Simulation summary

We ran r2SCAN+U on Rb3WCl2F6 (P-3m1) and found that its ΔE_hull is 26 meV/atom and its calculated density is 3.89 g/cc. We ran r2SCAN on Y4MgAg5 (P4/mmm) and found that its principal EFG component Vzz at the Mg site is -0.23 ×10²¹ V/m², its η of the EFG at Mg is 0.00, its abs(CQ) for Mg is 1.10 MHz and its highest Mg NQR frequency is 0.330 MHz. When CeNiSi2 (Cmcm) is calculated with r2SCAN, the unscreened plasma frequency is 1.83 eV, the square root of the mean-square Fermi velocity is 1.43 ×10⁵ m/s, the bulk resistivity × electron mean free path is 27.0 ×10⁻¹⁶ Ω m², the lowest Drude plasma frequency is 1.36 eV, the largest principal value of ωp is 2.14 eV and the product of bulk resistivity and mean free path (ρ0λ) along the optimal axis is 20.5 ×10⁻¹⁶ Ω m². When La5Cu2Ga3Al15 (I4mm) is calculated with r2SCAN, the La 5d PDOS per atom integrated over occupied states is 2.3, the mean energy of the filled lanthanum 5d states measured from the Fermi level is -2.41 eV, the La 4f PDOS per atom integrated over occupied states is 0.2, the mean energy of the filled lanthanum 4f states measured from the Fermi level is -1.55 eV, the Cu 3d PDOS per atom integrated over occupied states is 9.7 and the mean energy of the filled copper 3d states measured from the Fermi level is -3.72 eV. When Mg3Ni4Ge4 (Immm) is calculated with r2SCAN, the hyperbolic bandwidth is 0.00 eV and the avg. Im ε_inter for λ from 800 to 2500 nm is 30. We ran r2SCAN on Zr5BiAs2 (I4/mcm) and found that its imaginary part of the interband dielectric function at 3 eV is 11 and its imaginary part of the interband dielectric function at 5 eV is 11. We ran r2SCAN+U+rVV10 on KCrVBr6 (P-31c) and found that its average Bader charge of K is 0.86 e, its average Bader charge of Cr is 1.50 e, its average Bader charge of V is 1.37 e and its average Bader charge of Br is -0.62 e. We ran r2SCAN+U shifted to the HSE06 gap on Nd4Ni3O8 (I4/mmm) and found that its ordinary refractive index at 589 nm is 2.66 and its refractive index nc at 589 nm is 0.05. We ran r2SCAN+rVV10 on LaPdBi2 (I4/mmm) and found that its average Bader volume per La atom is 23.0 Å³, its average Bader volume per Pd atom is 20.7 Å³ and its average Bader volume per Bi atom is 32.2 Å³. We ran r2SCAN+rVV10 on CsSm2CuS4 (Cmcm) and found that its hole effective mass along a is 1.1 m_e, its effective hole mass along the crystallographic c axis is 3.6 m_e and its m*h,b is 8.3 m_e. When Ca8Ir2Pd (Cm) is calculated with r2SCAN, the electronic density of states at the Fermi level N(EF) is 0.62 per eV per atom. When Sr9Co2Mn5O21 (C2/c) is calculated with r2SCAN+U, the electron effective mass me* at 15° to [101] is 29 m_e. We ran r2SCAN on La3Rh4Sn2 (C2/m) and found that its Sn 5s PDOS per atom integrated over occupied states is 1.3, its mean energy of the filled tin 5s states measured from the Fermi level is -8.08 eV, its Sn 5p PDOS per atom integrated over occupied states is 2.7 and its mean energy of the filled tin 5p states measured from the Fermi level is -2.95 eV. When Ag4Al (I4/m) is calculated with r2SCAN, the principal EFG component Vzz at the Ag site is 1.50 ×10²¹ V/m², the η of the EFG at Ag is 0.37, the principal EFG component Vzz at the Al site is 0.33 ×10²¹ V/m², the η of the EFG at Al is 0.00, the abs(CQ) for Al is 1.17 MHz and the highest Al NQR frequency is 0.350 MHz. We ran r2SCAN on BaYMnS4 (P-1) and found that its 45 component of the elastic stiffness tensor in Voigt notation is -1.4 GPa, its 46 component of the elastic stiffness tensor in Voigt notation is 0.6 GPa and its 56 component of the elastic stiffness tensor in Voigt notation is 3.8 GPa. Experimentally, Li2AgSn (Fm-3m) has a volume of 17.68 Å³/atom (diffraction). We ran r2SCAN on Li2AgSn (Fm-3m) and found that its volume is 17.0 A^3/atom. When Ba5ZrN4F2 (Amm2) is calculated with HSE06, the calculated smallest direct band-gap energy Eg,dir is 1.84 eV and the calculated Eg (with SOC) is 1.80 eV. We ran r2SCAN shifted to the HSE06 gap on ZnAu2O4 (I4_1/a) and found that its static refractive index n(0) is 2.64, its ion-clamped dielectric constant is 6.95, its refractive index at 589 nm is 2.82, its double refraction at long wavelengths is 0.128, its 589 nm birefringence is 0.135 and its Abbe's number is 11. We ran r2SCAN on CoSnAs (Pmn2_1) and found that its largest sphere-integrated spin magnetisation is 0.68 Bohr magnetons, its average spin splitting within 1 eV below the valence band maximum is 0.038 eV and its average spin splitting in the lowest 1 eV of unoccupied states is 0.044 eV. We ran r2SCAN+rVV10 on hydrazinium cadmium sulfate (Cd(N2H5)2(SO4)2) (P-1) and found that its electron effective mass me* at 20° to [110] is 0.60 m_e, its electron effective mass at 7° from the c axis is 0.70 m_e and its electron effective mass me* at 16° to [1−10] is 1.6 m_e. We ran r2SCAN on AgAu10Ga2 (Fmmm) and found that its imaginary part of the interband dielectric function at 3 eV is 7.3 and its imaginary part of the interband dielectric function at 5 eV is 4.7. When Na2CeSc2Se6 (C2/m) is calculated with r2SCAN+rVV10, the ΔE_hull is 55 meV/atom, the crystal binding energy relative to isolated atoms is 4.65 eV atom⁻¹ and the calculated density is 4.42 g/cc. When SrAg2AlS4 (I222) is calculated with r2SCAN, the imaginary part of the interband dielectric function at 0.5 eV is 13, the imaginary part of the interband dielectric function at 0.75 eV is 9.2, the imaginary part of the interband dielectric function at 1 eV is 4.7, the imaginary part of the interband dielectric function at 1.25 eV is 2.4, the imaginary part of the interband dielectric function at 1.5 eV is 2.1 and the imaginary part of the interband dielectric function at 2 eV is 2.0. We ran r2SCAN on 119Sn Mössbauer spectroscopy of Sr3Au2Sn3 (Cmcm) and found that its mean IS (vs. CaSnO3 or SnO2) is 2.00 mm/s.